Simulation summary

1. MgSrAsH [P3m1]: revTPSS hole effective mass (harmonic mean over directions) 0.439 m₀
2. BeCd₂SeTe₂ [Imm2]: optB88-vdW calculated Eg^dir 0.735 eV
3. wolframite-type NbScO₄, +3% (001) biaxial strain: DFT-PBEsol minimum optical phonon frequency ω_min at the Γ point (imaginary modes negative) 124.3 1/cm, orientationally averaged electronic relative permittivity εr,∞ 5.425, long-wavelength index of refraction (isotropic average) 2.329
4. Ru₃LuB [Pm-3m]: MS2 E_form -0.26 eV atom⁻¹
5. SrCa2Cu [P4mm]: DFT-r2SCAN E_form 0.03 eV atom⁻¹
6. RuMgGe₂O₆ [C2/m]: DFT-r2SCAN calculated bandgap 0.16 eV
7. Mo₃Nb₅ [P4/mmm]: DFT-r2SCAN average volume per atom 17.0 A^3/atom
8. NbAlBa₂O₆ [Fm-3m]: vdW-DF3-opt1 average volume per atom 12.6 A^3/atom
9. CrS₂ [Pa-3]: DFT-HSE06 average volume per atom 16.0 A^3/atom
10. ilmenite-type SnCaO₃: DFT-PBEsol (remark: without LO-TO splitting) highest Γ-point phonon frequency 601 1/cm
11. VTa₂ZrSi₂ [Cm]: DFT-PBEsol average volume per atom 15.8 A^3/atom
12. CdMg₂S₃ [Cc]: DFT-HSE06 calculated bandgap 3.58 eV
13. ZrTe₂ [R-3m], under biaxial strain of +1% in the (0001) plane, other dimensions fixed: rVV10 (remark: without LO-TO splitting) highest Γ-point phonon frequency 196 1/cm
14. MgBe₃S₃Se [P3m1]: DFT-PBEsol K0 78 GPa
15. CuAg₂SbO₄ [P1]: SevenNet-0 (machine-learned potential) minimum optical phonon frequency ω_min at the Γ point (imaginary modes negative) 31.43 1/cm
16. Zn₂BeMgTe₄ [R3m]: DFT-PBEsol E_form -0.45 eV atom⁻¹
17. InCsSe₂ [I-4m2], in the CsInTe₂ lattice: DD-r2SCANH calculated bandgap 1.73 eV; vs observed: unstrained InCsSe2 (phase not stated): band gap 2.81 eV
18. RuW₂Mo₃ [P4/mmm]: TPSS E_form 0.12 eV atom⁻¹
19. Rh₅Ti [Cmmm]: DFT-PBEsol minimum optical phonon frequency ω_min at the Γ point (imaginary modes negative) 143.8 1/cm
20. WNiO₄ [P2/c], -1.5% (100) biaxial strain: DFT-PBEsol (remark: not the ground state) average volume per atom 10.3 A^3/atom; vs observed: unstrained WNiO4 (P2/c): volume 10.65 Å³/atom (diffraction)
21. AuBa₂O₂Cl [R-3m], -1% (11-20) biaxial strain: DFT-HSE06 calculated bandgap 3.52 eV
22. Sc₄HgSb₄S [R3m]: DFT-r2SCAN (remark: doubtful) hole effective mass (harmonic mean over directions) 1.386 m₀
23. Nb₄Ti₂N₃ [Cm]: mBEEF calculated bandgap 0.00 eV
24. Ca₄O₃F₂ [C2/m]: PET-OMAD-S (machine-learned potential) K0 81 GPa
25. Y2HfN3 [P-3m1]: DFT-HSE06 elastic stiffness c33 408.3 GPa, elastic stiffness c44 159.8 GPa, Voigt-Reuss-Hill Poisson ratio ν_VRH 0.202, polycrystalline longitudinal sound velocity 7.055 km/s, aggregate shear-wave velocity VS 4.310 km/s, θD^el 597.7 K
26. τ-AlMn [P4/mmm], -2.4% (110) biaxial strain: rev-vdW-DF2 near-Fermi-level density of states (DOS, window half-width ≈ 0.2 eV) 0.571 states/eV per atom, average electron speed at the Fermi level 4.420 10⁵ m/s, spin polarisation in the vicinity of the Fermi level -40.55 %, highest spin magnetic moment among all atomic sites 2.175 Bohr magnetons, energy difference ΔE with respect to the unstrained lattice 10.66 meV per atom, ⟨σ∥⟩ (tension positive) -5.521 GPa; vs observed: unstrained AlMn (τ, P4/mmm): ordered moment 1.94 μB (for Mn)
27. Si₅C [Imm2]: DFT-HSE06 (remark: doubtful) calculated bandgap 0.22 eV
28. LaCoGa3 [I4mm], on the lattice of LaCoSi3: DFT-PBEsol calculated bandgap 0.00 eV
29. K2NaGaI4 [P2/m]: DFT-PBEsol VRH shear modulus G 7.40 GPa, Young's modulus (Voigt–Reuss–Hill average) 19.13 GPa, Voigt-Reuss-Hill Poisson ratio ν_VRH 0.293, polycrystalline longitudinal sound velocity 2.610 km/s, aggregate shear-wave velocity VS 1.413 km/s
30. Y2Sc3N5 [R3m]: optPBE-vdW E_form -1.69 eV atom⁻¹
31. PoAlGaS₄ [I-4]: DFT-HSE06 calculated bandgap 2.54 eV
32. ordered FrTlI₁.₅Br₀.₅ [Pm]: DFT-r2SCAN average volume per atom 50.3 A^3/atom